Computed values

Calculations on the (110) surface plane of rutile VO2 (6.4 Å film) with r2SCAN yield a mean nearest-neighbour distance of 1.804 Å, a separation of the film's two opposite outermost atomic planes of 5.963 Å and a min. internuclear distance of 1.739 Å.
Calculations on As substituting for P (site 2 of 3) in InAl4N2P3 in R3m (4.76% As) with HISS (remark: doubtful: the cell isn't fully relaxed) yield a theoretical largest energy gap near the Fermi level of 0.993 eV and a theoretical energy gap between occupied and unoccupied states of 0.993 eV.
Calculations on a (0001)-oriented film of Mg4IrCu2 (about 14 Å thick (on the ordered crystal's own axes)) with v2-sregTM yield a theoretical band gap E_g of 0.0 eV.
With PET-OMat-S+D3(BJ) (machine-learned potential), we obtain for Rb2CuTaSe4 in Fddd a formation enthalpy of -0.9 eV atom⁻¹.
Calculations on Cl substituting for S in SiSSe in P-1 (1 in 12) with r2SCAN+D3(BJ) yield a ΔE_sub of 0.9 eV.
Calculations on the Sb_V defect (12-fold site) in V5Se4 in I4/m (1 in 15) with r2SCAN+SOC yield a density of states within about 0.4 eV of the Fermi energy of 0.655 states/eV per atom.
With r2SCAN+rVV10, we obtain for the (010) surface plane of Ca3Zn2Si4 in C2/m (6.1 Å film) (remark: doubtful: the cell's symmetry or starting geometry may have kept it from a lower structure) a density of states within about 0.2 eV of the Fermi energy of 0.391 states/eV per atom.
Calculations on an atomically thin sheet of TaNi2Te3 in P21/m (2 layers) with HISS yield a work function φ of 5.0 eV.
With PBEsol+D3(BJ), we obtain for the (001) surface plane of KCl3 in P-1 (22.8 Å film) an electron affinity χ of 4.6 eV.
Calculations on Pb substituting for Sn in Be2Sn2P3As in C2 (1 in 12) with PBEsol+D3(BJ) yield a theoretical largest energy gap near the Fermi level of 0.674 eV and a theoretical energy gap between occupied and unoccupied states of 0.674 eV.
With PBEsol, we obtain for the (111) surface plane of Pd (17.9 Å film) a density of states within about 0.2 eV of the Fermi energy of 2.242 states/eV per atom.
With MACE-MPA-0 (machine-learned potential), we obtain for NaTaO3 in R3c a formation enthalpy of -2.8 eV atom⁻¹. Experiment gives NaTaO3 (orthorhombic perovskite, Pnma) a formation enthalpy of -1378 kJ/mol (powder, 298 K, oxide melt solution calorimetry with thermochemical cycle).
Calculations on ordered In0.5Ga0.5P0.75As0.25 in P3m1 with r2SCAN+D3(BJ) yield a formation enthalpy of -0.4 eV atom⁻¹.
With HSE06, we obtain for the (110) surface plane of Rb2TeSe2 in Cmc21 (12.7 Å film) a γ_surf of 0.1 J m-2.
With r2SCAN, we obtain for ScPd2Pb in Fm-3m a density of states within about 0.2 eV of the Fermi energy of 0.457 states/eV per atom and a ⟨v_F⟩ of 5.771 10⁵ m/s.
With HSE06, we obtain for the Ni_Pt defect in HfRhPtZn in I-4m2 (1 in 8) a density of states within about 0.4 eV of the Fermi energy of 0.240 states/eV per atom.